- Sb2SeTe2 in P1, neutral Se vacancy (3-fold site), 30-atom cell: PBE0@PBE theoretical widest gap in the density of states around EF 0.941 eV, theoretical electronic gap between occupied and empty levels 0.941 eV [measured: undoped Sb2SeTe2 (alloy, R-3m): band gap 0.38 eV (4.2 K, infrared transmission)]
- orthorhombic O8 Si2 Sn1 Zr1 in Immm, #71: GGA-PBE enthalpy of formation -2.41 eV atom⁻¹
- O3-NaCoO2, (11-20) surface plane, 7.2 Å thick film: GGA-PBEsol WF 3.29 eV
- hexagonal Ag1 Al1 in P-6m2, #187, (11-20) surface plane, 7.4 Å thick film: PET-MAD-S 1.6 (machine-learned potential) surface formation energy 1.03 J/m2
- CaMgTe2 in P3m1, (11-20) surface, 4.7 Å film: GGA-PBE CBM depth below vacuum 2.67 eV
- KHgSb in P63/mmc, Se substituting for Sb, 12.5% Se: GGA-PBEsol (remark: doubtful: the moment doesn't fit the electron count, so bands are partly filled on this k-mesh) total magnetic moment per cell 0.553 Bohr magnetons, largest on-site spin moment 0.090 Bohr magnetons
- monoclinic ordered Mg0.5Cd0.25Hg0.25Te in Pm, #6: r²SCAN unit-cell parameter a 7.521 Å, b-axis lattice constant 4.612 Å, cell parameter along the c axis 7.978 Å
- monoclinic ordered Hf0.5Zr0.5O2 in Pc, #7, (010) surface plane, 10.1 Å thick film: GGA-PBEsol mean NN distance 2.049 Å, z_max − z_min of the slab's atomic positions 9.246 Å, smallest interatomic separation 1.956 Å
- TaNb3P4 in Pm: r²SCAN density of states N(E) averaged over approximately EF ± 0.4 eV 0.567 states/eV per atom
- Ni2CuSn in Ama2, (100) surface, 4.3 Å film: RPBE (remark: doubtful) density of states N(E) averaged over approximately EF ± 0.2 eV 0.675 states/eV per atom
- monoclinic ordered In0.5Al0.5P0.5As0.5 in Pm, #6: GGA-PBEsol theoretical energy gap 0.91 eV
- Al: GGA-PBEsol density of states N(E) averaged over approximately EF ± 0.4 eV 0.409 states/eV per atom
- tetragonal Cu1 S2 Zn1 in P-4m2, #115, neutral V_Zn center, supercell size: 32 atoms: r²SCAN density of states N(E) averaged over approximately EF ± 0.4 eV 0.636 states/eV per atom
- monoclinic ordered Ge0.3Si0.7 in Cm, #8, B_Si center (site 2 of 7), site fraction 1/21: LDA substitution energy E_sub 0.92 eV
- tetragonal Ba1 Ge1 Mg1 in P4/nmm, #129: BLYP (remark: doubtful: it includes the strain energy of another functional's geometry) enthalpy of formation -0.53 eV atom⁻¹
- α-Bi2Te3: r²SCAN+D3(BJ) unit-cell parameter a 4.395 Å, cell parameter along the c axis 31.34 Å, theoretical density 7.611 g/cm3, mean NN distance 3.100 Å, average spacing between adjacent layers 10.45 Å [measured: a = 4.38 Å (trigonal), density 7.862 g/cm³ (tellurobismuthite, Bi2Te2S type, 298 K, X-ray diffraction)]
- cubic ordered Zn0.25Hg0.75Te in P-43m, #215: GGA-PBEsol theoretical density 7.479 g/cm3, mean NN distance 2.708 Å, unit-cell parameter a 6.394 Å, avg. distance from Hg to its 4 NNs 2.812 Å, avg. distance from Zn to its 4 NNs 2.645 Å
- Al1 N1, (10-10) surface plane, 10.8 Å thick film: HSE06@PBE theoretical energy gap 3.88 eV [measured: bulk Al1 N1 (adamantine, P63mc): band gap 6.2 eV (300 K)]
- In6 S1 Se2 Te3, 2D slab: r²SCAN mixing energy relative to isostructural In2TeSe and In2TeS sheets 2.035 meV/atom
- trigonal N2 Ta1 W1 in P3m1, #156, (11-20) surface plane, 9.1 Å thick film: GGA-PBEsol mean NN distance 2.000 Å, z_max − z_min of the slab's atomic positions 8.041 Å, smallest interatomic separation 1.902 Å
- rhombohedral Ga1 In1 O3 in R3c, #161, Zn_Ga center, 25% Zn substitution: GGA-PBE total magnetic moment per cell 1 Bohr magnetons, largest on-site spin moment 0.176 Bohr magnetons
- Se2 Zr1, P_Se center in a sheet, 7.14% P substitution: GGA-PBEsol (remark: doubtful) total magnetic moment per cell 0.315 Bohr magnetons, largest on-site spin moment 0.018 Bohr magnetons
- orthorhombic Al18 Ta4 Ti1 W1 in Cmmm, #65: GGA-PBEsol theoretical energy gap 0.00 eV
- 3C-SiC in F-43m, #216, Sb_Si center, site fraction 1/16: MACE-MPA-0 (machine-learned potential) substitution energy E_sub 3.59 eV
- epsilon-Au3In, (100) surface plane, 7.1 Å thick film: GGA-PBEsol mean NN distance 2.907 Å, z_max − z_min of the slab's atomic positions 5.051 Å, smallest interatomic separation 2.871 Å
- orthorhombic Si4 V1 W1 in Cmmm, #65, (010) surface plane, 3.9 Å thick film: PBE+rVV10L WF 4.42 eV
- rhombohedral C1 Si7 in R3, #146: r²SCAN unit-cell parameter a 8.828 Å, cell parameter along the c axis 5.642 Å
- rhombohedral ordered Mg0.5Zn0.5O in R3m, #160, (11-20) surface plane, 6.5 Å thick film: GGA-PBEsol mean NN distance 1.904 Å, z_max − z_min of the slab's atomic positions 4.874 Å, smallest interatomic separation 1.852 Å
- hexagonal Mo1 Se2 in P6_3/mmc, #194, P_Se center, doped with 25% phosphorus and biaxially strained by -3% in the (0001) plane: LDA theoretical electronic gap between occupied and empty levels 0.000 eV
- orthorhombic Co2 Pd1 Pt1 in Pmmm, #47: GGA-PBE unit-cell parameter a 2.681 Å, b-axis lattice constant 3.738 Å, cell parameter along the c axis 5.365 Å, theoretical density 12.95 g/cm3, mean NN distance 2.653 Å, smallest interatomic separation 2.644 Å
- rhombohedral Ba2 O1 S1 in R-3m, #166: GLLB-SC theoretical direct gap Eg,dir 4.466 eV
- orthorhombic ordered Mg0.25Cd0.5Zn0.25Te in Amm2, #38, Bi_Te center (next to 2 Cd, 1 Mg and 1 Zn), site fraction 1/16: MACE-MPA-0 (machine-learned potential) substitution energy E_sub 1.54 eV